DFT results

Compound	Symmetry	Case	Theory	Remark	Result	experiment
ThTc3C	Pm-3m, no. 221	-	r2SCAN+rVV10	-	density 11.77 g/cm³; energy above competing phases 158 meV/atom; cohesive energy 6.87 eV/atom; states at Fermi level 0.84 per eV per atom	-
GaCrF6	P312, no. 149	-	r2SCAN+U	the magnetic order is undecided	lead of parallel spins over the best other order 0.0 meV per magnetic atom	-
MoReSi2	P21	(102) surface	r2SCAN	-	surface energy 2.48 J/m²	-
Ag3Au3Ta2Te8 (01-12)	R3m, no. 160	-	r2SCAN+rVV10	-	surface energy 0.44 J/m²	-
germanium monoselenide (GeSe)	R-3m, no. 166	-	r2SCAN+D4	-	energy of formation -0.24 eV per atom	GeSe (Pnma): formation enthalpy -50.3 kJ/mol (298.15 K, fluorine combustion calorimetry)
ordered In0.25Ga0.75S	P6_3/mmc, no. 194	-	r2SCAN+rVV10	-	volume 22.9 Å³ per atom	-
La3AlO6	Cmc2_1, no. 36	-	r2SCAN	-	bulk modulus 125 GPa	-
AgGaTeS	Pna2_1, no. 33	-	r2SCAN	-	computed band gap 1.33 eV	-
CaPb4Se5	I4/mmm	temperature: 300	Boltzmann equation in r2SCAN+rVV10	-	mean lattice thermal conductivity at 300 K by the Boltzmann equation in r2SCAN 1.55 W/(m K); lattice thermal conductivity in its worst direction at 300 K by the Boltzmann equation in r2SCAN 1.12 W/(m K); ratio of the best direction's lattice thermal conductivity to the worst's at 300 K by the Boltzmann equation in r2SCAN 1.58; mean width of the phonons, as a share of their frequency, at 300 K by the Boltzmann equation in r2SCAN 6.24 %; share of the lattice thermal conductivity that is tunnelling between modes at 300 K by the Boltzmann equation in r2SCAN 13.32 %	-
Al4SnSb2Te	I-4, no. 82	-	r2SCAN+rVV10	-	bulk modulus 53 GPa	-
WC-type osmium monoboride	-	-	PBEsol	-	bulk modulus 377 GPa	bulk modulus 431 GPa (powder)
Li3Zn2Sn4 (0001)	P6_3/mmc, no. 194	terminated at a different atomic plane	r2SCAN	-	surface energy 0.59 J/m²	-
LaSmCu2O4	R-3m, no. 166	-	HSE06	4f moments left out	net moment 0.00 μB per atom	-
ScSbTe3	Pnma, no. 62	-	r2SCAN+rVV10	-	shear modulus 15 GPa; Young's modulus 37 GPa	-
Hg3Se2S	C2, no. 5	-	r2SCAN+rVV10 with the gap of HSE06, with independent particles	-	highest principal refractive index at 1550 nm 3.20	-
Mg2PdAgGeSb	Pmm2, no. 25	-	r2SCAN+rVV10	-	volume 20.3 Å³ per atom	-
W3Si2O12	C2/c	temperature: 300	r2SCAN+U	-	share of the heat-carrying phonons' scattering that is by four-phonon collisions at 300 K by the Boltzmann equation in r2SCAN+U 29.3 %; free path beyond which half of the heat is carried at 300 K by the Boltzmann equation in r2SCAN+U 4.8 nm	-
ZnSb2O6	P42/mnm	-	strained cells' stresses (r2SCAN)	-	longitudinal modulus, as AMSET was given it 325 GPa	-
CuAlGe2As4	I-4	-	HSE06	-	net moment 0.00 μB per atom	-
Nb2Mo2C3	Cmmm, no. 65	-	r2SCAN	-	computed band gap 0.00 eV	-
MgSb	Pbca, no. 61	carriers: electrons	a model fitted to full electron-phonon transport (PBEsol, on bands fitted to HSE06's)	-	best power factor with electrons, as a mean over directions, by a model fitted to full matrix elements 25 μW/(cm K²)	-
CsTl4InAl4Ge5O20	P-4, no. 81	-	HSE06	-	computed band gap 4.77 eV	-
LiAlSiS4	I-4	-	r2SCAN	-	energy of formation -1.15 eV per atom	-
NiRhIn2	Fm-3m, no. 225	-	Meep, on r2SCAN+rVV10	-	contrast of the mask's dense lines 92.6 %; mask's difference in best focus between two pitches 6.4 nm	-